## rutile-type SiO2
r2SCAN meta-GGA results
remark: without LO-TO splitting
top optical phonon: 956 cm-1
experimental value: highest zone-centre phonon = 966.2 cm⁻¹ (Raman)

## Hf6Ta2PbSnB14 [P3m1]
r2SCAN meta-GGA results
energy of formation: -0.85 eV/atom